Computed values

[GGA-PBE] (11-20) rhombohedral SnGeTe2 surface (space group R3m), film 4.3 angstroms in thickness (remark: doubtful: it includes the strain energy of another functional's geometry): specific surface energy = 0.14 J/m²
[HSE06@PBE] MgZn5O6 (space group P31m), (10-10) surface, 14.8 Å film: IP = 7.71 eV
[PBE+D3(BJ)] TaSe2 (space group P63/mmc), sheet, 3 layers: WF = 5.41 eV [experiment: TaSe2 (P63/mmc): work function 5.5 eV (film, 4 layers, in-situ ultraviolet photoemission)]
[GGA-PBEsol] PbBi, (010)-oriented film, around 13 Å in thickness, indices relative to the ordered structure's axes, outermost Pb exchanged for In: ⟨dNN⟩ = 3.256 Å, vertical distance between the top and bottom atoms = 11.73 Å, substituent–host nearest-neighbor distance in the film = 3.236 Å
[rev-vdW-DF2] hexagonal WMoSe4 (space group P-6m2), vanadium dopant on a W site, 1 of 4 replaced (remark: doubtful: the moment doesn't fit the electron count, so bands are partly filled on this k-mesh): theoretical largest spacing between adjacent energy levels near the Fermi level = 0.632 eV, theoretical highest occupied to lowest unoccupied eigenvalue gap = 0.000 eV [experiment: Mo0.5W0.5Se2 (monolayer, P63/mmc): optical gap 1.57 eV (monolayer, 300 K, photoluminescence)]
[SevenNet-0 (machine-learned potential)] (010) orthorhombic Pd4Co2Si3 surface (space group Amm2), film 5.2 angstroms in thickness: specific surface energy = 1.80 J/m²
[GGA-PBEsol] rhombohedral NaMoO2 (space group R-3m): lattice parameter a = 2.827 Å, c = 17.73 Å, density = 6.127 g/cm3, ⟨dNN⟩ = 2.162 Å, minimum atomic pair distance r_min = 2.121 Å [experiment: a = 2.92, c = 17.12 Å (α-NaFeO2 type)]
[GGA-PBE] monoclinic SiGe5N8 (space group Pm): lattice parameter a = 8.021 Å, unit-cell parameter b = 3.075 Å, c = 8.036 Å